Task: estimate the an optimally tuned hybrid (PBE-based) result for Rb2HgSnSe4 (I-42m).
Answer: tuned share of exact exchange at short range 31.2 % and spread of the Wannier function that it's tuned on 2.52 Å²

Q: What does r2SCAN+rVV10 give for CuC6O4N6H4 (P21/c) (remark: the magnetic order is undecided)?
A: The largest atomic moment is 0.68 μB, the magnetisation is 0.06 T and the lead of parallel spins over the best other order is 0.0 meV per magnetic atom.

Task: estimate the r2SCAN+rVV10 result for Y3GaO6 (R-3).
Answer: theoretical band gap 4.83 eV
In experiments on Y3GaO6 (Cmc21), the band gap is 5.49 eV (powder, UV-visible absorption).

Task: estimate the hybrid DFT (HSE06) result for LiNdO2 (P21/c) (remark: 4f moments left out).
Answer: magnetic moment 0.00 μB/atom